Simulation summary

## orthorhombic Sc<sub>6</sub>Al<sub>3</sub>InN<sub>10</sub> [No. 38]
PBE results
mean atomic volume: 11 Å³/atom

## ω-hafnium
LDA results
mean atomic volume: 21 Å³/atom
observed: Hf (P63/mmc): volume 22.38 Å³/atom (diffraction)

## rhombohedral InAlO<sub>3</sub> [No. 161]
revPBE results
mean atomic volume: 11 Å³/atom

## cubic zinc oxide (ZnO) [No. 216]
PBE results
mean atomic volume: 12 Å³/atom
observed: ZnO (P63mc): volume 11.90 Å³/atom (293 K, diffraction)

## roquesite (copper indium sulfide)
WC results
mean atomic volume: 21 Å³/atom
observed: volume 21.20 Å³/atom (diffraction)

## Zr4CN3 [Pm-3m]
rev-vdW-DF2 results
mean atomic volume: 12 Å³/atom

## wolframite indium tantalate
MACE-MPA-0+D3(BJ) (machine-learned potential) results
mean atomic volume: 12 Å³/atom
observed: volume 11.98 Å³/atom (diffraction)

## FeB-type HfSi [Pnma]
SevenNet-0 (machine-learned potential) results
mean atomic volume: 17 Å³/atom
observed: volume 16.97 Å³/atom (diffraction)